DFT-LDA run on tetragonal LaTaO4 in P-4m2, no. 115 finished: V/N = 12 Å³/atom [experiment: LaTaO4 (Cmc21): volume 13.72 Å³/atom (diffraction)]
DFT (PBEsol) run on trigonal GaAl2Sb3 in P3m1, no. 156 finished: calculated lowest direct bandgap = 0.479 eV
r2SCAN meta-GGA run on cubic Ba2ZrSnO6 in Fm-3m, no. 225, at 6 GPa finished: lattice parameter a = 8.243 Å, crystal density = 6.886 g/cm³, average nearest-neighbor distance ⟨d_NN⟩ = 2.224 Å
PBE+D3(BJ) run on monoclinic ordered Hf0.5Zr0.5S2 in P2/m, no. 10, (100) plane strained biaxially by +2%, remaining dimensions unchanged (remark: without LO-TO splitting) finished: top zone-centre optical mode = 318 cm-1
PBE+D3 run on monoclinic P2Se3 in P21/c, no. 14 finished: calculated bandgap = 1.7 eV
r2SCAN meta-GGA run on rhombohedral ordered In0.5GaAl0.5O3 in R3, no. 146 finished: lattice parameter a = 5.070 Å, unit-cell edge length c = 13.64 Å, crystal density = 6.186 g/cm³, average nearest-neighbor distance ⟨d_NN⟩ = 1.935 Å, shortest O–neighbor distance in the first coordination shell = 1.911 Å, longest O bond length in the first coordination shell = 2.266 Å
PET-OMat-S (machine-learned potential) run on trigonal GaBP2 in P3m1, no. 156, under biaxial strain of +0.8% in the (0001) plane finished: lowest ω_opt(Γ) (< 0 if imaginary) = 120.6 cm-1
PW91 run on cubic Fe4As in Pm-3m, no. 221 finished: magnetic moment per atom = 1.9 μB per atom